Simulation summary

When tetragonal BiMnO6Sb [P4_2nm] is calculated with r2SCAN+U, the volume is 12 Å³/atom.
We ran r2SCAN on rhombohedral Cd3Na3O8Os [R-3m] and found that its volume is 14 Å³/atom.
We ran r2SCAN on hexagonal BiTi [P6_3/mmc] and found that its volume is 24 Å³/atom.
When monoclinic CaNaS4Ta [P2_1/m] is calculated with r2SCAN+rVV10, the volume is 24 Å³/atom.
When trigonal AgI6U [P-31m] is calculated with r2SCAN+rVV10, the volume is 40 Å³/atom.
We ran r2SCAN+rVV10 on tetragonal Br6Cs3Yb [P4_2/m] and found that its volume is 37 Å³/atom.
When triclinic C8H5ClN4 [P-1] is calculated with r2SCAN+rVV10, the volume is 11 Å³/atom. In experiments on C8H5ClN4 (P-1), the volume is 11.48 Å³/atom (187 K, diffraction).
When monoclinic CePm2S6Tl3 [C2/m] is calculated with r2SCAN+rVV10, the volume is 28 Å³/atom.